{"compound": "SO3", "space_group": "P21/c", "system": "Se substituting for S, 1 in 8", "method": "r2SCAN+D3(BJ)", "substitution energy E_sub [eV]": 3.09}
{"compound": "orthorhombic Na5MoNO4", "space_group": "Cmcm", "system": "substitutional sulfur impurity at the nitrogen site, substituted fraction x = 1/4", "method": "RS-DDH", "calculated widest DOS gap near the Fermi level EF [eV]": 3.379, "calculated E_LUMO − E_HOMO [eV]": 3.379, "total magnetic moment per cell [μB]": 1}
{"compound": "orthorhombic RhNi3Si2", "space_group": "Pmc2_1", "system": "(010) facet, slab thickness = 13.8 Å", "method": "hybrid DFT (HSE06)", "remark": "doubtful: it includes the strain energy of another functional's geometry", "surface energy per unit area [J m-2]": 2.29}
{"compound": "HfTaS3Se", "system": "substitutional niobium impurity at the tantalum site in a sheet, substituted fraction x = 1/6", "method": "DFT (PBEsol)", "substitution energy E_sub [eV]": -0.08}
{"compound": "trigonal Hf2SnSSe5", "space_group": "P3m1", "system": "neutral selenium monovacancy (site 3 of 5), 36-atom supercell", "method": "DD-r2SCANH", "calculated widest DOS gap near the Fermi level EF [eV]": 0.974, "calculated E_LUMO − E_HOMO [eV]": 0.974}
{"compound": "orthorhombic Y4CBiSb", "space_group": "Cmcm", "method": "r2SCAN+SOC", "remark": "doubtful: it includes the strain energy of another functional's geometry", "ΔH_mix relative to Y4CSb2 (I4/mmm) and Y4CBi2 (I4/mmm) [meV/atom]": 2.089}
{"compound": "Fe4Co2SnSi", "space_group": "P-4m2", "system": "Mn substituting for Fe (13-fold site), 1 in 16", "method": "MACE-MPA-0 (machine-learned potential)", "substitution energy E_sub [eV]": 0.23}
{"compound": "L12 trinickel aluminide", "system": "substitutional magnesium impurity at the nickel site, substituted fraction x = 1/24", "method": "BEEF-vdW", "substitution energy E_sub [eV]": 0.46}
{"compound": "LaScSe2", "space_group": "R-3m", "system": "(11-20) surface, 11.9 Å film", "method": "r2SCAN+D3(BJ)+SOC", "work function Φ [eV]": 2.55}
{"compound": "tetragonal LaVO4 (lanthanum orthovanadate)", "space_group": "I4_1/a", "system": "neutral oxygen self-interstitial, 48-atom supercell", "method": "WC", "calculated widest DOS gap near the Fermi level EF [eV]": 2.723, "calculated E_LUMO − E_HOMO [eV]": 2.723, "measured": "undoped LaVO4 (monoclinic monazite, P21/c): band gap 3.4 eV (powder, 300 K, diffuse reflectance)"}
{"compound": "SrYSb", "space_group": "I4/mmm", "method": "DFT-LDA", "DOS within ~0.4 eV of EF [states/eV per atom]": 1.036}
{"compound": "rhombohedral CsBiSSe", "space_group": "R3m", "method": "DFT (r2SCAN)", "C44 [GPa]": 23.25, "Poisson's ratio from the Hill-averaged bulk and shear moduli": 0.266, "polycrystalline longitudinal sound velocity [km s⁻¹]": 3.349, "aggregate shear-wave velocity VS [km s⁻¹]": 1.891, "elastic Debye temperature θD [K]": 196.3}